Calculated properties

- LiFeP2O7 (space group P21), -1% uniaxial strain along [001]: SevenNet-l3i5 (machine-learned potential) (remark: not the ground state) average volume per atom 12.2 Å3/atom [measured: unstrained LiFeP2O7 (P21): volume 11.51 Å³/atom (diffraction)]
- CsMn2P2 (space group #139), +0.8% biaxial strain in the (001) plane: MACE-MPA-0 (machine-learned potential) average volume per atom 21.7 Å3/atom [measured: unstrained CsMn2P2 (I4/mmm): volume 23.87 Å³/atom (diffraction)]
- Ti3W2VN6 (space group #38): rev-vdW-DF2 average volume per atom 9.5 Å3/atom
- CsCl-type HfCo: MACE-MPA-0 (machine-learned potential) average volume per atom 15.6 Å3/atom [measured: volume 15.84 Å³/atom (diffraction)]
- Cs2TaNbO6 (space group #25): PBE average volume per atom 18.6 Å3/atom
- NbVSe5 (space group Pmn21): r2SCAN average volume per atom 27.4 Å3/atom
- NaCuSe (space group P4/nmm), +2.4% biaxial strain in the (110) plane: PBE average volume per atom 19.9 Å3/atom [measured: unstrained NaCuSe (P4/nmm): volume 19.11 Å³/atom (diffraction)]
- WMoO6 (space group #129), -1% biaxial strain in the (001) plane: SevenNet-l3i5 (machine-learned potential) average volume per atom 14.5 Å3/atom
- As3Se2S (space group P-3m1), at 15 GPa: PBE+D3(BJ) average volume per atom 17.0 Å3/atom
- α-PbO2-type GeO2 (space group #60): rigid-ion Morse (force field) average volume per atom 9.3 Å3/atom [measured: GeO2 (P42/mnm): volume 9.23 Å³/atom (diffraction)]
- Hg2Zn2S3Se (space group P3m1): LDA average volume per atom 22.6 Å3/atom
- Au3Cl2Br (space group #71): PET-OMat-S (machine-learned potential) average volume per atom 27.8 Å3/atom